DFT results

Mo₃Cr (space group No. 71), +2% (001) biaxial strain, out-of-plane dimension fixed / r2SCAN+rVV10 / computed band gap: 0.00 eV
Rb₂Li₂CaZnSe₄ (space group No. 21), +2.25% [010]/[001] shear strain / DFT (PBEsol) / computed band gap: 2.05 eV
CaSc₂TiO₆ (space group No. 148), with the lattice vectors of CaSc₂HfO₆ / DFT (PBEsol) / lowest optical phonon at the zone centre (negative if imaginary): 132.7 cm⁻¹ / mean electronic relative permittivity: 4.358 / long-wavelength refractive index (mean over directions): 2.087 / birefringence (extraordinary less ordinary index): -0.408
NaMgP (space group P4/nmm) / DFT (r2SCAN) / energy of formation: -0.77 eV per atom
Sn4SiGe3 (space group Cm), +0.5% uniaxial strain along [001] / DFT (r2SCAN) / longest distance from Sn to its first shell of neighbours: 2.847 Å / mean transverse strain: -0.103 %
Fr₂ZnCdI₆ (space group No. 164) / HLE16 / computed band gap: 2.89 eV
hexagonal InFeO₃, P = 6 GPa / hybrid DFT (HSE06) (remark: not the ground state) / volume: 11.5 Å³ per atom [experiment: InFeO3 (P63/mmc) at ambient pressure: volume = 11.67 Å³/atom (296 K, diffraction)]
Hf3ZrCN3 (space group P3m1) / TPSS (remark: doubtful: it includes the strain energy of another functional's geometry) / energy of formation: -1.60 eV per atom